Zn2TeSe [P-4m2], -0.5% biaxial strain in the (100) plane
functional: WC
calculated direct gap Eg,dir: 0.723 eV
experimental value: unstrained ZnSe0.5Te0.5 (alloy, F-43m): band gap = 2.3 eV

TiCo2Al [P4/mmm], biaxial ε∥ = +2%, (001) plane
functional: LAK
remark: doubtful
density of electronic states g(E) within roughly 0.2 eV on either side of the Fermi level: 0.336 states/eV per atom
mean Fermi speed: 4.734 10⁵ m/s
spin polarization around the Fermi energy: 65.95 %
largest on-site spin moment: 1.066 Bohr magnetons
experimental value: unstrained TiCo2Al (Fm-3m): ordered moment = 0.35 μB (for Co)

tetragonal CaTiO3 [I4/mcm], -2% biaxial strain in the (001) plane
functional: PBE
lattice parameter a: 5.301 angstrom
c lattice constant: 7.934 angstrom
D_calc: 4.050 g/cm^3
average distance from each atom to its closest neighbor: 2.042 angstrom
d_min(Ca–first shell): 2.425 angstrom
first-shell Ca bond distance (max.): 2.651 angstrom
experimental value: unstrained CaTiO3 (Pnma): density = 4.1 g/cm³ (293 K); unstrained CaTiO3 (tetragonal I4/mcm): a = 5.498, c = 7.783 Å (high-temperature phase, above 1498 K transition)

FeNiO2 [P4/mmm]
functional: PBEsol
magnetic moment per atom: 1.40 Bohr magnetons per atom

Co4HfZrSi4 [C2/m], biaxial ε∥ = +0.75%, (100) plane
functional: PBEsol
density of electronic states g(E) within roughly 0.2 eV on either side of the Fermi level: 0.564 states/eV per atom

C [Fd-3m], biaxial ε∥ = +1%, (001) plane
functional: r2SCAN
atomic volume: 5.8 Å3/atom
experimental value: unstrained C (Fd-3m): volume = 5.67 Å³/atom (303 K, diffraction)

Na3As-type Na3Sb, biaxial ε∥ = +0.8%, (0001) plane
functional: PBEsol
remark: without LO-TO splitting
maximum zone-center phonon frequency (no LO-TO splitting): 198 cm^-1

Ta3Mn3Al2 [R3m]
functional: PET-OMat-S (machine-learned potential)
G_Hill: 55.04 GPa
polycrystalline Young's modulus (Hill): 148.0 GPa
second-order elastic constant C11: 248.5 GPa
second-order elastic constant C12: 117.1 GPa
second-order elastic constant C13: 110.0 GPa
second-order elastic constant C33: 256.7 GPa